Compound & Symmetry & Functional & Remark & Compression modulus [GPa] & observed \\
\hline
rock-salt InN & - & PBE & - & 161 & bulk modulus = 170 GPa \\
InGaAl2Sb3As & Pm & PET-OMat-S (machine-learned potential) & - & 48 & - \\
Al$_{4}$AsP$_{3}$ & P$\bar{4}$3m & PET-OMAD-S (machine-learned potential) & - & 78 & - \\
CdZn$_{5}$Te$_{3}$Se$_{3}$ & Cm & Stillinger-Weber (force field) & - & 66 & - \\
SnSiO4 & Cmmm & r2SCAN & - & 260 & - \\
Ag2NiSn & P4/nmm & SevenNet-0 (machine-learned potential) & doubtful: it relaxed to a cell whose proportions differ from the given one's by over 8% & 93 & - \\
Pd$_{2}$SnGe & Pmn2$_{1}$ & SevenNet-0 (machine-learned potential) & - & 104 & - \\
SnSi$_{3}$SSe$_{7}$ & P1 & PET-MAD-S 1.6 (machine-learned potential) & - & 23 & - \\
Fe$_{3}$Co & Pmma & PET-OMat-S (machine-learned potential) & - & 156 & - \\
Mg$_{3}$CdZn$_{4}$Se$_{8}$ & P3m1 & PET-MAD-S 1.6 (machine-learned potential) & - & 53 & - \\
Sn$_{4}$AsP$_{3}$ & Pm$\bar{3}$m & PBE & - & 71 & - \\
CdInAlO$_{4}$ & Imma & SevenNet-0 (machine-learned potential) & - & 144 & - \\